Simulation summary

Na2 Zn1 (I4/mcm, #140) / MACE-MPA-0 (machine-learned potential) (remark: doubtful: it relaxed to a cell whose proportions differ from the given one's by over 8%) / softest optical mode frequency at q = 0 (negative if unstable) 64.22 1/cm
HfTa4W2C7 (R3m) / PET-OMat-S (machine-learned potential) / softest optical mode frequency at q = 0 (negative if unstable) 60.57 1/cm
Se8 Sn3 Ti1 (P-3m1, #164) / MACE-MPA-0+D3(BJ) (machine-learned potential) / softest optical mode frequency at q = 0 (negative if unstable) 14.07 1/cm
Hf2 O8 Ti1 Zr1 (C222, #21), +1% (001) biaxial strain / PET-MAD-S 1.6+D3(BJ) (machine-learned potential) / softest optical mode frequency at q = 0 (negative if unstable) 91.72 1/cm
Mg1 O2 Zn1 (Pmn2$_{1}$, #31), -2.4% strain along the [001] axis, no transverse cell relaxation / PBE / softest optical mode frequency at q = 0 (negative if unstable) 74.29 1/cm
F2 Hf1 N2 Zr1 (P-4m2, #115) / PBEsol / softest optical mode frequency at q = 0 (negative if unstable) 108.8 1/cm / average high-frequency dielectric constant 6.439
Al1 As5 Ga7 Sb3 (Cm, #8) / MACE-MPA-0 (machine-learned potential) / softest optical mode frequency at q = 0 (negative if unstable) 47.48 1/cm
ZrTi5N6 (C2/m) / GFN1-xTB (tight binding) / softest optical mode frequency at q = 0 (negative if unstable) 122.8 1/cm
ScGaN2 (R-3m) / PBE / softest optical mode frequency at q = 0 (negative if unstable) 125.5 1/cm / average high-frequency dielectric constant 9.060
MgCoO2 (Pmn21) / rigid-ion Morse (force field) (remark: not the ground state) / softest optical mode frequency at q = 0 (negative if unstable) 106.2 1/cm
Na2PtSi2 (P-3m1) / PET-MAD-S 1.6 (machine-learned potential) / softest optical mode frequency at q = 0 (negative if unstable) 52.51 1/cm
hexagonal close-packed Ru, -1% (0001) biaxial strain / EAM (force field) / softest optical mode frequency at q = 0 (negative if unstable) 150.0 1/cm
Ga2 P1 Sb1 (P-4m2, #115) / MACE-MPA-0+D3(BJ) (machine-learned potential) / softest optical mode frequency at q = 0 (negative if unstable) 72.50 1/cm
B1 Li1 Se2 (P3m1, #156), +1.5% (0001) biaxial strain / MACE-MPA-0 (machine-learned potential) / softest optical mode frequency at q = 0 (negative if unstable) 78.11 1/cm
NiFe2 (Fm-3m) / LDA / softest optical mode frequency at q = 0 (negative if unstable) 202.6 1/cm
Cd4HgSe5 (I-4) / MACE-MPA-0 (machine-learned potential) / softest optical mode frequency at q = 0 (negative if unstable) 33.97 1/cm
As2 Hg1 K4 (R-3m, #166) / PET-MAD-S 1.6+D3(BJ) (machine-learned potential) / softest optical mode frequency at q = 0 (negative if unstable) 33.91 1/cm
Ga1 Hf1 (P-6m2, #187) / PBE / softest optical mode frequency at q = 0 (negative if unstable) 88.31 1/cm
Ba1 Sn1 Te2 (R-3m, #166) / MACE-MPA-0 (machine-learned potential) / softest optical mode frequency at q = 0 (negative if unstable) 25.36 1/cm
tausonite (SrTiO$_{3}$), +3% (001) biaxial strain / r2SCAN+D3(BJ) / softest optical mode frequency at q = 0 (negative if unstable) -233.9 1/cm / average high-frequency dielectric constant 5.690; vs experimental value: unstrained SrTiO3 (cubic perovskite, Pm-3m): electronic permittivity = 5.1 (single crystal, ellipsometry)
Mo1 Se2, free-standing 2D crystal / PET-OMAD-S (machine-learned potential) / softest optical mode frequency at q = 0 (negative if unstable) 162.7 1/cm
Hf1 O4 Ti1 (P-4m2, #115), in the unit cell of HfZrO$_{4}$ / PBE / softest optical mode frequency at q = 0 (negative if unstable) -163.2 1/cm
D03 Fe$_{3}$Ga, in the unit cell of Fe$_{3}$Si / MACE-MPA-0 (machine-learned potential) / softest optical mode frequency at q = 0 (negative if unstable) 235.1 1/cm
Ga4 Se3 Te1 (P3m1, #156) / PBE+D3(BJ) / softest optical mode frequency at q = 0 (negative if unstable) 20.07 1/cm